Calculated properties

scandium indium sulfide (ScInS3) [P2_1/m, No. 11], (001) surface plane; r2SCAN+rVV10; ionization potential 7.03 eV
Al(SO4)(OH) [C2/c, No. 15], (110) surface plane; r²SCAN; surface energy 0.52 J/m2
Nb7Ga24Bi [P4/mmm], (112) surface; r²SCAN (remark: perhaps lowered by a distortion); surface energy 0.90 J/m2
MnGa2 [P-1], (121) surface; r²SCAN; work function 4.15 eV
yttrium scandium tantalum oxide (YSc15Ta16O64) [C2, No. 5]; r²SCAN; formation energy -3.48 eV/atom
magnesium scandium oxide (MgSc2O4) [Fd-3m, No. 227], (100) surface plane; r²SCAN; surface energy 1.30 J/m2
Fe2Co2Ge [R-3m], (01-15) surface; RPBE; adsorption energy of H by RPBE -0.51 eV; adsorption energy of N by RPBE -0.55 eV; adsorption energy of H less that of N by RPBE 0.041 eV
Cs2PbBr6 [Fm-3m]; r²SCAN; electronic permittivity by r2SCAN 4.20
cerium titanium oxide (CeTi2O6) [C2/m, No. 12], neutral missing Ti atom, Ti-rich chemical potentials; r²SCAN; formation energy 13.66 eV
CaY2Te3 [P-3m1]; r2SCAN+rVV10; bulk modulus 57 GPa
CdGaSbS [Pca21], (010) surface, against: water; r2SCAN+rVV10; semilocal ionisation energy 5.03 eV; semilocal electron affinity 4.01 eV
magnesium molybdenum nitride (Mg3MoN4) [Pmn2_1, No. 31]; DD-RSH-CAM with spin-orbit coupling; theoretical excess of the least direct gap over the band gap by DD-RSH-CAM 0.06 eV
LiAg3 [Pm-3m], (100) surface; r²SCAN; surface energy 0.91 J/m2
InVO4 [Cmcm]; r2SCAN (on a learned potential's structures, which DFT didn't relax again where its forces were small, with any size correction from that potential's own relaxations); migration barrier for interstitial Cu along the easiest path 1.341 eV
delafossite AgScO2 [R-3m, No. 166]; r²SCAN; theoretical band gap 2.52 eV [measured: optical gap 3.8 eV (powder, diffuse reflectance)]
LiMnSi2O6 [C2/c, No. 15], element: O, u: Mn 4; r2SCAN+U with 4 eV on Mn; energy of a vacancy of O in a face 1.24 eV
barium bismuth oxide (Ba5Bi3O) [I4/mcm, No. 140]; HSE06 with spin-orbit coupling where it matters, over all directions (remark: without spin-orbit coupling); electron effective mass 1.44 m_e
chalcopyrite lithium aluminum ditelluride; HISS; theoretical band gap by HISS 3.34 eV; theoretical excess of the least direct gap over the band gap by HISS 0.00 eV
melilite-type Sr2MnSi2O7; HSE; formation energy -2.94 eV/atom
Ba2ZnO3 [Pnma]; HSE; theoretical least direct gap 4.02 eV
AgAu3S2 [R-3m], (01-15) surface; r²SCAN; surface energy 0.40 J/m2
Bi2Sn3Te6 [R-3m]; HSE; theoretical band gap 0.64 eV
MgBeSi2P4 [I-42m]; r2SCAN+rVV10; theoretical band gap 0.98 eV
Co2FeAl [Fm-3m], neutral Co vacancy, Co-rich; r²SCAN; formation energy 1.98 eV
Sr8Ta15PO48 (001) surface [P1, No. 1]; r²SCAN; surface energy 1.17 J/m2
titanium tin oxide (Ti7Sn3O20) [Cmmm, No. 65]; r²SCAN; magnetic moment 0.00 μB/atom
yttrium bismuth oxide (Y3BiO6) [R-3, No. 148], S interstitial defect; the study of a defect (r2SCAN, against HSE06's band edges); defect's formation energy in mid-gap, under the growth that favours it 1.44 eV; interstitial's formation energy in mid-gap, from its element 0.69 eV
scandium titanium tantalum carbide (ScTi7Ta8C16) [P-1, No. 2], (1-31) surface plane; r²SCAN; work function 3.67 eV
CCPSe [C2/c, No. 15]; r2SCAN+rVV10 (remark: the magnetic order is undecided); magnetic moment 0.00 μB/atom
Y-Mg-Al compound Y3MgAl2 [P-3m1, No. 164], face: (1 1 0); r²SCAN; surface energy of the lowest termination of (110) 1.15 J/m²
calcium cobalt oxide (CaCo2O4) [Pmmn, No. 59]; r2SCAN+U; density 4.93 g/cm³; energy above competing phases -36 meV/atom
sodium cadmium indium telluride (NaCd2InTe4) [I-42m, No. 121]; r2SCAN+rVV10; volume 36.0 Å³/atom